Computed values

Compound & Space group & Method & Result & observed \\
\hline
cubic TlNiCl$_3$ & Pm-3m & r2SCAN+rVV10 & volume 21.8 Å³/atom & - \\
CdMoTeO6 & P-421m & r2SCAN & volume 14.2 Å³/atom & volume 14.05 Å³/atom (diffraction) \\
cubic Mg$_6$Ni$_7$Al$_{16}$ & Fm-3m & r2SCAN & net magnetization 0.00 μ_B/atom & - \\
rhombohedral Y$_2$Fe$_{11}$Si$_6$ & R-3m & r2SCAN & maximum local magnetic moment 2.84 Bohr magnetons; μ_0M_s 0.00 T; absolute spin polarisation at the Fermi level 0.0 %; min(E$_{non}$-FM) − E$_{FM}$ -29.8 meV per magnetic atom & - \\
orthorhombic PCl$_3$ & Pnma & HSE06 & calculated E$_g$ (direct) 4.96 eV & - \\
tetragonal LuCoSi & P4/nmm & r2SCAN & bulk elastic modulus 115 GPa & - \\
LaHf3N5 & Cmcm & PBE & net magnetization 0.00 μ_B/atom & - \\
rhombohedral Ag$_3$BiSe$_3$ & R3c & r2SCAN+rVV10 & volume 24.0 Å³/atom & - \\